Calculated properties

Within DFT (PBEsol), rock-salt ScS (space group Fm-3m) (+1.5% biaxial strain in the (110) plane) is found to have a V/N of 17 A^3/atom. As measured, unstrained ScS (Fm-3m) has a volume of 17.23 Å³/atom (diffraction).

KLaAl2As2 (space group Pm) was studied in DFT (PBE), where its V/N equals 32 A^3/atom.

Within PET-OMat-S (machine-learned potential), Hf3ZrC4 (space group R-3m) (-1.5% [0001] uniaxial strain) is found to have a V/N of 13 A^3/atom.

Within PET-OMAD-S (machine-learned potential), molybdenum mononitride (space group P63/mmc) ((0001)-plane biaxial strain: +1.6%) is found to have a V/N of 10 A^3/atom. As measured, unstrained MoN (P63mc) has a volume of 10.01 Å³/atom (diffraction).

Within DFT (PBEsol), Ta5N6 (space group P63/mcm) is found to have a V/N of 11 A^3/atom. Measurements on it find a volume of 10.92 Å³/atom (diffraction).

PbCdSeTe (space group R3m) was studied in DFT-LDA, where its V/N equals 27 A^3/atom.

Y3CdAlS7 (space group P63) ((0001)-plane biaxial strain: +0.75%) was studied in DFT (PBEsol), where its V/N equals 21 A^3/atom.

Within Stillinger-Weber (force field), HgZn2Te3 (space group P63mc) is found to have a V/N of 30 A^3/atom.

w-aluminium nitride ((0001)-plane biaxial strain: -1.6%) was studied in DFT-LDA, where its V/N equals 10 A^3/atom. When unstrained AlN (P63mc) is measured, the volume is 10.43 Å³/atom (diffraction).

Cd3SeTe2 (space group I-4m2) (-1.6% biaxial strain in the (001) plane) was studied in MACE-MPA-0 (machine-learned potential), where its V/N equals 34 A^3/atom.

Within DFT (PBEsol), TiWO5 (space group Pmn21) (+0.5% biaxial strain in the (010) plane) is found to have a V/N of 13 A^3/atom.

Within PET-OMAD-S (machine-learned potential), YNb (space group R-3m) is found to have a V/N of 22 A^3/atom.

Ba2TiPbO6 (space group Fm-3m) was studied in PET-OMat-S (machine-learned potential), where its V/N equals 15 A^3/atom.

Ge2WO5 (space group C2/m) was studied in DFT (PBEsol), where its V/N equals 15 A^3/atom.

Within DFT (PBE), Hf2MnGa2Si (space group Pbcm) is found to have a V/N of 17 A^3/atom.

alpha-magnesium dihydride (space group P42/mnm) was studied in PET-OMAD-S (machine-learned potential), where its V/N equals 10 A^3/atom. As measured, MgH2 (P42/mnm) has a volume of 10.27 Å³/atom (diffraction).

Within SevenNet-l3i5 (machine-learned potential), B2 IrAl is found to have a V/N of 14 A^3/atom.

BC2N (space group P2221) (under 4 GPa pressure) was studied in vdW-DF2, where its V/N equals 6 A^3/atom.

Mg2HfGeO6 (space group R3) (+1.5% biaxial strain in the (0001) plane) was studied in PET-OMat-S+D3(BJ) (machine-learned potential), where its V/N equals 11 A^3/atom.

Pb2TaTiO6 (space group Fm-3m) was studied in DFT (PBE), where its V/N equals 13 A^3/atom.

Within DFT (PBE), Ba2ZrTiO6 (space group P4/mmm) is found to have a V/N of 14 A^3/atom.

Within MACE-MPA-0 (machine-learned potential), La2MnAl8 (space group P4/mmm) is found to have a V/N of 20 A^3/atom.

Pt3Ag3SnSb (space group Pmm2) was studied in DFT (PBEsol), where its V/N equals 17 A^3/atom.

Within DFT (PBE), wurtzite lithium chloride is found to have a V/N of 22 A^3/atom. In experiments on LiCl (Fm-3m), the volume is 17.00 Å³/atom (diffraction).

Within DFT-LDA, copper (space group Fm-3m) is found to have a V/N of 11 A^3/atom. When it is measured, the volume is 11.60 Å³/atom (diffraction).

Within PET-OMat-S (machine-learned potential), fcc aluminium (initial structure: fcc) is found to have a V/N of 16 A^3/atom. As measured, it has a volume of 16.41 Å³/atom (diffraction).

Within DFT (PBEsol), AlCoNi (space group I4mm) is found to have a V/N of 11 A^3/atom.

Within MACE-MPA-0 (machine-learned potential), LaScAl2O6 (space group I-42m) (at 1.5 GPa) is found to have a V/N of 10 A^3/atom.

CdZnS2 (space group P3m1) was studied in Stillinger-Weber (force field), where its V/N equals 22 A^3/atom.

Within GFN1-xTB (tight binding), MoSSe (space group P-6m2) (remark: doubtful: it relaxed to a cell whose proportions differ from the given one's by over 8%) is found to have a V/N of 19 A^3/atom.

antifluorite dimagnesium plumbide ((001)-plane biaxial strain: -1.5%) was studied in EAM (force field), where its V/N equals 31 A^3/atom. In experiments on unstrained Mg2Pb (Fm-3m), the volume is 26.62 Å³/atom (diffraction).

Within DFT (PBE), InAlNSb (space group R3m) is found to have a V/N of 22 A^3/atom.